According to SCAN, ordered Sn₀.₅Si₁.₅GeC (No. 35) has an average DOS within approximately ±0.2 eV of the Fermi level of 0.194 states/eV per atom.
According to HSE06@PBE, ordered Ge₀.₁₂₅Si₀.₈₇₅C (No. 156) (under +0.75% shear between [11̄00] and [0001]) has a calculated min. direct gap of 4.370 eV.
At the PBEsol level, zinc-blende MgS shows an atomic volume of 22.5 Å³ per atom. Measurements on MgS (Fm-3m) find a volume of 17.61 Å³/atom (diffraction).
At the r2SCAN level, sulvanite Cu₃NbS₄ (No. 215) (-1% [001] uniaxial strain) shows an atomic volume of 20.5 Å³ per atom. In experiments on unstrained Cu3NbS4 (P-43m), the volume is 20.80 Å³/atom (294 K, diffraction).
At the vdW-DF-cx level, ordered Sn₀.₂₅Si₀.₇₅ (No. 115) shows a G_Hill of 44.22 GPa, an E_Hill of 109.8 GPa, a c11 of 139.9 GPa, a c12 of 25.12 GPa and a c13 of 47.97 GPa.
At the r2SCAN level, a 2D form of BN (uniaxial strain of +2.4% parallel to the shortest primitive vector) shows a calculated band gap of 5.25 eV.
At the PBEsol level, ordered Cd₀.₂₅Zn₀.₇₅S₀.₇₅Te₀.₁₂₅Se₀.₁₂₅ (No. 6) (biaxial ε∥ = +3%, (100) plane) shows an orientationally averaged effective hole mass (harmonic average) of 0.300 m0, a strain energy of 13.47 meV atom⁻¹ and a mean biaxial stress (tension positive) of 3.338 GPa.
According to PBE, Al2GeSiO7 (Cm) has an atomic volume of 10.8 Å³ per atom.
At the PBE level, Ni₅Au₂ (No. 12) (biaxial ε∥ = -1%, (001) plane) shows a cell parameter a of 8.294 Å, a b lattice parameter of 3.624 Å, a lattice parameter c of 6.040 Å, a D_calc of 12.71 g/cm³, a mean nearest-neighbour distance of 2.571 Å and a min. Ni–1NN distance of 2.540 Å.
According to PBEsol, wurtzite CdS (P63mc) (+2.4% biaxial strain in the (11-20) plane) has an electron effective mass m* of 0.11 m0. Experiment gives unstrained CdS (P63mc) an electron mass of 0.2 m_e (0 K).
According to r2SCAN, GaInAlN₃ (No. 44) has an atomic volume of 10.2 Å³ per atom.
According to LAK, 4H-Ag (P63/mmc) (+6.75% shear strain between [1-100] and [0001]) has a calculated band gap of 0.00 eV. In the lab, unstrained Ag (Fm-3m) shows a band gap of 0 eV (a metal, no gap).
According to PBE, ordered MgSn₀.₅Si₀.₅O₃ (No. 146) (biaxial ε∥ = +3%, (0001) plane) has an electron effective mass m* of 0.34 m0.
At the HSE06@PBE level, ordered In₀.₄Ga₀.₆N (No. 5) shows a calculated min. direct gap of 1.735 eV. In experiments on In0.4Ga0.6N (alloy, P63mc), the band gap is 2.05 eV (film, optical transmission).
At the r2SCAN level, C15 ZrMo2 (Fd-3m) (-0.8% biaxial strain in the (001) plane) shows an atomic volume of 18.1 Å³ per atom. Measurements on unstrained ZrMo2 (Fd-3m) find a volume of 18.20 Å³/atom (diffraction).
According to HSE06, Ba₂H₆CoO₆ (No. 14) (biaxial ε∥ = +3.6%, (010) plane) has a highest spin moment of any atom of 2.608 μ_B.
According to MACE-MPA-0 (machine-learned potential), MnFe₄Pt₂Ni₃ (No. 6) (+0.5% [010] uniaxial strain) has an atomic volume of 12.8 Å³ per atom.
At the LDA level, In2O (Pn-3m) shows an average DOS within approximately ±0.2 eV of the Fermi level of 0.519 states/eV per atom, a c11 of 83.08 GPa, a c12 of 55.08 GPa and a c44 of -11.46 GPa.
According to PBE, YScN₂ (No. 123) has a G_Hill of 132.7 GPa, an E_Hill of 317.2 GPa, a c11 of 351.4 GPa, a c12 of 78.14 GPa, a c13 of 89.55 GPa and a c33 of 346.4 GPa.
According to PBEsol, Pt₂Bi₃P (No. 4) has an average DOS within approximately ±0.4 eV of the Fermi level of 0.351 states/eV per atom.
At the PBE level, HfMoN₂ (No. 156) shows a D_calc of 11.38 g/cm³, a mean nearest-neighbour distance of 2.210 Å, a cell parameter a of 2.967 Å, a lattice parameter c of 11.57 Å and an avg. NN distance at the Hf site (6 neighbors) of 2.284 Å.
At the PBE+D3(BJ) level, ordered Hf₀.₅Zr₀.₅S₂ (No. 10) shows a formation energy of -1.68 eV per atom.
At the GFN1-xTB (tight binding) level, InGa₃N₃As (No. 156) shows an incompressibility of 78 GPa.
At the HSE06@PBE level, ordered Mg₀.₅Zn₀.₅Se (No. 156) shows a calculated band gap of 2.80 eV.